Calculated properties

Calculations on Fe2Ge3 [P-4c2] with DFT (LDA) yield a speed of sound for longitudinal waves of 6.04 km s⁻¹, a shear sound velocity of 3.37 km s⁻¹ and a Debye characteristic temperature of 475 K. Calculations on TiFe [Pm-3m] with rev-vdW-DF2 yield a speed of sound for longitudinal waves of 7.01 km s⁻¹, a shear sound velocity of 3.82 km s⁻¹ and a Debye characteristic temperature of 539 K. Experiment gives it a Debye temperature of 529 K (CsCl type, Mossbauer lattice temperature from 78-295 K slope, bare Fe atom mass assumed, 57Fe Mossbauer recoil-free fraction). With revPBE+D3, we obtain for Al [Fm-3m] a speed of sound for longitudinal waves of 7.30 km s⁻¹, a shear sound velocity of 3.94 km s⁻¹ and a Debye characteristic temperature of 525 K. When Al (Fm-3m) is measured, the longitudinal speed of sound is 6.42 km/s (polycrystal, 295 K), the transverse speed of sound is 3080 m/s, or 3.08 km/s (mean value) and the Debye temperature is 420 K (cubic). With BEEF-vdW, we obtain for spinel MnCr2S4 [Fd-3m] a speed of sound for longitudinal waves of 5.77 km s⁻¹, a shear sound velocity of 3.03 km s⁻¹ and a Debye characteristic temperature of 378 K. With r2SCAN+rVV10, we obtain for RbC8 [Fddd] a speed of sound for longitudinal waves of 9.05 km s⁻¹, a shear sound velocity of 5.44 km s⁻¹ and a Debye characteristic temperature of 370 K. In the lab, it shows a Debye temperature of 361.9 K (calorimetric, low-temperature calorimetry). Calculations on YAG (Y3Al5O12) with vdW-DF-cx yield a speed of sound for longitudinal waves of 8.45 km s⁻¹, a shear sound velocity of 4.88 km s⁻¹ and a Debye characteristic temperature of 728 K. Experimentally, Y3Al5O12 (Ia-3d) has a longitudinal speed of sound of 8.56 km/s (garnet), a transverse speed of sound of 4.95 km/s (Voigt-Reuss-Hill average of measured elastic constants) and a Debye temperature of 750 K (single crystal). With DFT (LDA), we obtain for hcp Tc a speed of sound for longitudinal waves of 6.84 km s⁻¹, a shear sound velocity of 3.64 km s⁻¹ and a Debye characteristic temperature of 505 K. Experiment gives it a longitudinal speed of sound of 6220 m/s (hcp, polycrystal, 298 K), a transverse speed of sound of 3270 m/s (hcp, polycrystal, 298 K) and a Debye temperature of 411 K (A3). With PBE+D3, we obtain for orthorhombic Sb2S3 a speed of sound for longitudinal waves of 3.53 km s⁻¹, a shear sound velocity of 2.02 km s⁻¹ and a Debye characteristic temperature of 227 K. When it is measured, the Debye temperature is 310 K (orthorhombic). With PBE+D3, we obtain for rock-salt KBr a speed of sound for longitudinal waves of 3.12 km s⁻¹, a shear sound velocity of 1.73 km s⁻¹ and a Debye characteristic temperature of 166 K. In the lab, KBr (Fm-3m) shows a longitudinal speed of sound of 3.08 km/s (298 K), a transverse speed of sound of 1.7 km/s (at 298 K) and a Debye temperature of 177 K (rock salt). With optB88-vdW, we obtain for type-I clathrate K4Si23 a speed of sound for longitudinal waves of 7.58 km s⁻¹, a shear sound velocity of 4.58 km s⁻¹ and a Debye characteristic temperature of 551 K. Experiment gives it a Debye temperature of 577 K (type-I clathrate). With DFT (LDA), we obtain for CeTe3 [Cmcm] a speed of sound for longitudinal waves of 3.28 km s⁻¹, a shear sound velocity of 1.84 km s⁻¹ and a Debye characteristic temperature of 191 K. With r2SCAN+D3, we obtain for bcc Mo a speed of sound for longitudinal waves of 6.66 km s⁻¹, a shear sound velocity of 3.57 km s⁻¹ and a Debye characteristic temperature of 475 K. Experimentally, it has a longitudinal speed of sound of 6370 m/s (bcc, 298 K), a transverse speed of sound of 3.35 km/s (polycrystal, 295 K) and a Debye temperature of 380 K (approximate value). With BLYP, we obtain for Magnéli phase V4O7 a speed of sound for longitudinal waves of 8.14 km s⁻¹, a shear sound velocity of 4.29 km s⁻¹ and a Debye characteristic temperature of 651 K. When V4O7 (P-1) is measured, the Debye temperature is 729 K. Calculations on Fe2As [P4/nmm] with PBE+D3 yield a speed of sound for longitudinal waves of 5.06 km s⁻¹, a shear sound velocity of 2.13 km s⁻¹ and a Debye characteristic temperature of 307 K. Experiment gives it a Debye temperature of 296 K (polycrystal, calorimetric, low-temperature specific heat). With LAK, we obtain for Ni3TeO6 [R3] a speed of sound for longitudinal waves of 6.73 km s⁻¹, a shear sound velocity of 3.58 km s⁻¹ and a Debye characteristic temperature of 541 K. With DFT-PBEsol, we obtain for alpha-Cr a speed of sound for longitudinal waves of 7.74 km s⁻¹, a shear sound velocity of 4.18 km s⁻¹ and a Debye characteristic temperature of 617 K. In the lab, it shows a longitudinal speed of sound of 6.845 km/s, a transverse speed of sound of 3980 m/s (A2 (bcc), 323 K) and a Debye temperature of 630 K (calorimetric, low-temperature limit). Calculations on trirutile NiTa2O6 with optB88-vdW yield a speed of sound for longitudinal waves of 6.09 km s⁻¹, a shear sound velocity of 3.21 km s⁻¹ and a Debye characteristic temperature of 464 K. Calculations on hexagonal close-packed Tm with vdW-DF3-opt2 yield a speed of sound for longitudinal waves of 3.08 km s⁻¹, a shear sound velocity of 1.82 km s⁻¹ and a Debye characteristic temperature of 195 K. Measurements on Tm (P63/mmc) find a longitudinal speed of sound of 3.02 km/s, a transverse speed of sound of 1.809 km/s (293 K) and a Debye temperature of 200 K (0 K, from elastic constants). Calculations on PbO-type FeSe with DFT-PBE yield a speed of sound for longitudinal waves of 2.30 km s⁻¹, a shear sound velocity of 1.44 km s⁻¹ and a Debye characteristic temperature of 78.2 K. Experiment gives FeSe (P4/nmm) a Debye temperature of 210 K (calorimetric, specific heat). With optB86b-vdW, we obtain for wurtzite BeO a speed of sound for longitudinal waves of 11.9 km s⁻¹, a shear sound velocity of 7.24 km s⁻¹ and a Debye characteristic temperature of 1246 K. When it is measured, the longitudinal speed of sound is 12.16 km/s (298 K), the transverse speed of sound is 7.411 km/s (wurtzite, 298 K, Hill average of single-crystal elastic constants, ultrasonic pulse) and the Debye temperature is 1173 K. With BEEF-vdW, we obtain for W [Im-3m] a speed of sound for longitudinal waves of 5.19 km s⁻¹, a shear sound velocity of 2.85 km s⁻¹ and a Debye characteristic temperature of 374 K. In the lab, it shows a longitudinal speed of sound of 5.22 km/s (polycrystal, 295 K), a transverse speed of sound of 2879 m/s, or 2.879 km/s (bcc, polycrystal) and a Debye temperature of 310 K (approximate value). Calculations on V2AlC MAX phase with revPBE+D3 yield a speed of sound for longitudinal waves of 8.77 km s⁻¹, a shear sound velocity of 5.40 km s⁻¹ and a Debye characteristic temperature of 787 K. As measured, V2AlC (P63/mmc) has a longitudinal speed of sound of 7.989 km/s (polycrystal, ultrasonic speeds of sound), a transverse speed of sound of 4.91 km/s (by ultrasonic pulse echo, on a polycrystal) and a Debye temperature of 681 K (211 MAX phase, calorimetric). With BLYP, we obtain for EuIn2As2 [P6_3/mmc] a speed of sound for longitudinal waves of 3.44 km s⁻¹, a shear sound velocity of 2.04 km s⁻¹ and a Debye characteristic temperature of 215 K. With MS2, we obtain for LaTe3 [Cmcm] a speed of sound for longitudinal waves of 2.93 km s⁻¹, a shear sound velocity of 1.72 km s⁻¹ and a Debye characteristic temperature of 163 K. In experiments on it, the Debye temperature is 180.4 K (single crystal, calorimetric, relaxation calorimetry). With r2SCAN+D3, we obtain for orthorhombic I [Cmce] a speed of sound for longitudinal waves of 2.14 km s⁻¹, a shear sound velocity of 1.27 km s⁻¹ and a Debye characteristic temperature of 109 K. Experimentally, I (Cmce) has a Debye temperature of 106 K (calorimetric, fitted to heat capacity curve). With PBE+D3, we obtain for NaV2O4 [C2/c] a speed of sound for longitudinal waves of 6.05 km s⁻¹, a shear sound velocity of 3.34 km s⁻¹ and a Debye characteristic temperature of 444 K. With MS2, we obtain for In4Se3 [Pnnm] a speed of sound for longitudinal waves of 3.05 km s⁻¹, a shear sound velocity of 1.70 km s⁻¹ and a Debye characteristic temperature of 185 K. In experiments on it, the longitudinal speed of sound is 3.15 km/s (polycrystal, ultrasonic measurement), the transverse speed of sound is 1.81 km/s (polycrystal, ultrasonic measurement) and the Debye temperature is 198 K (from elastic constants, ultrasonic pulse-echo). With DFT-PBEsol, we obtain for CoPS3 [C2/m] a speed of sound for longitudinal waves of 3.83 km s⁻¹, a shear sound velocity of 2.09 km s⁻¹ and a Debye characteristic temperature of 193 K. Calculations on BaMn2Sb2 [I4/mmm] with r2SCAN+D4 yield a speed of sound for longitudinal waves of 3.47 km s⁻¹, a shear sound velocity of 1.94 km s⁻¹ and a Debye characteristic temperature of 210 K. As measured, it has a Debye temperature of 207 K (tetragonal ThCr2Si2-type, calorimetric, PPMS calorimetry). Calculations on cubic Nb3Sn with DFT (LDA) yield a speed of sound for longitudinal waves of 5.08 km s⁻¹, a shear sound velocity of 2.05 km s⁻¹ and a Debye characteristic temperature of 265 K. As measured, it has a Debye temperature of 230 K. With optB88-vdW, we obtain for BaMn2As2 [I4/mmm] a speed of sound for longitudinal waves of 3.94 km s⁻¹, a shear sound velocity of 2.27 km s⁻¹ and a Debye characteristic temperature of 266 K. Experimentally, BaMn2As2 (I4/mmm) has a Debye temperature of 246 K (tetragonal ThCr2Si2-type, calorimetric, low-temperature heat capacity). With RPBE, we obtain for hcp Ru a speed of sound for longitudinal waves of 6.75 km s⁻¹, a shear sound velocity of 3.95 km s⁻¹ and a Debye characteristic temperature of 541 K. Experimentally, Ru (P63/mmc) has a longitudinal speed of sound of 6.534 km/s (298 K), a transverse speed of sound of 3740 m/s (hcp) and a Debye temperature of 600 K (0 K).